Sc2CrRh5B2 in P4/mbm by PBE → volume 13 Å³ per atom [experimental value: volume 13.33 Å³/atom (diffraction)]